Simulation summary

Task: estimate the GW (G0W0@r²SCAN) result for tetragonal Sr<sub>2</sub>NiWO<sub>6</sub>.
Answer: theoretical smallest valence-to-conduction band separation at the same k-point 3.84 eV, theoretical band gap with SOC 3.70 eV, quasiparticle renormalization factor Z at the VBM 0.67 and quasiparticle weight at the conduction band minimum 0.77
As measured, it has a band gap of 3.17 eV (powder, diffuse reflectance).

Q: What does r²SCAN give for VNi<sub>3</sub>Pt<sub>6</sub> (space group P2<sub>1</sub>/m, monoclinic)?
A: The local magnetic moment on V is -1.31 Bohr magnetons.

Task: estimate the r²SCAN+rVV10 shifted to the HSE06 gap result for C8H9F2N3O4 (space group P21).
Answer: 589 nm refractive index along an indicatrix axis inclined at 35° to a 1.58, index of refraction along b at a wavelength of 589 nm 1.73 and refractive index at 23° from [001] at a wavelength of 589 nm 1.76

Task: estimate the r²SCAN result for LiZn<sub>2</sub>F<sub>5</sub> (space group Cmcm, orthorhombic).
Answer: heat of formation -2.7 eV atom⁻¹

Task: estimate the r²SCAN+rVV10 shifted to the HSE06 gap result for C<sub>8</sub>H<sub>10</sub>Cl<sub>2</sub>N<sub>6</sub>Zn (space group C2/c, monoclinic).
Answer: refractive index approximately perpendicular to (001) at a wavelength of 589 nm 1.69, index of refraction along b at a wavelength of 589 nm 1.95 and 589 nm refractive index along an indicatrix axis inclined at 9° to a 1.97

Q: What does r²SCAN give for Hf<sub>6</sub>NiGa<sub>2</sub> (space group P-62m, hexagonal)?
A: The Hf 5d contribution to N(E<sub>F</sub>) in states per eV per Hf atom is 0.99, the Ni 3d contribution to N(E<sub>F</sub>) in states per eV per Ni atom is 0.36, the Ga 4s contribution to N(E<sub>F</sub>) in states per eV per Ga atom is 0.016 and the Ga 4p contribution to N(E<sub>F</sub>) in states per eV per Ga atom is 0.25.

Task: estimate the r²SCAN result for Li<sub>3</sub>TbDy<sub>2</sub>S<sub>6</sub> (space group C2/m, monoclinic).
Answer: average volume per atom 20 Å^3/atom

Q: What does HSE06 give for Co<sub>2</sub>RhIr<sub>9</sub> (space group P4/mmm, tetragonal)?
A: The theoretical band gap is 0.0 eV.

Task: estimate the r²SCAN result for Ca<sub>3</sub>Ni<sub>2</sub>Cu<sub>2</sub>P<sub>4</sub> (space group P-3m1, trigonal).
Answer: nickel 3d occupation number per atom 8.8, centroid of the occupied Ni 3d PDOS (E<sub>F</sub> = 0) -2.32 eV, copper 3d occupation number per atom 9.8, centroid of the occupied Cu 3d PDOS (E<sub>F</sub> = 0) -3.58 eV, phosphorus 3p occupation number per atom 4.4 and centroid of the occupied P 3p PDOS (E<sub>F</sub> = 0) -3.56 eV

Task: estimate the r²SCAN result for Sc3Ni3Al (space group Cmcm).
Answer: real dielectric function ε<sub>1</sub>(633 nm) -1.4 and imaginary relative permittivity (2nk) at 633 nm 17

Q: What does HSE06 give for UTiI<sub>6</sub> (space group C2/m, monoclinic)?
A: The largest sphere-integrated U moment magnitude is 2.19 Bohr magnetons and the largest sphere-integrated Ti moment magnitude is 1.50 Bohr magnetons.

Q: What does r²SCAN give for LaAu<sub>2</sub>Si<sub>2</sub> (space group I4/mmm, tetragonal)?
A: The lanthanum 5d occupation number per atom is 2.3, the centroid of the occupied La 5d PDOS (E<sub>F</sub> = 0) is -2.98 eV, the lanthanum 4f occupation number per atom is 0.2, the centroid of the occupied La 4f PDOS (E<sub>F</sub> = 0) is -2.15 eV, the gold 5d occupation number per atom is 9.6 and the centroid of the occupied Au 5d PDOS (E<sub>F</sub> = 0) is -5.52 eV.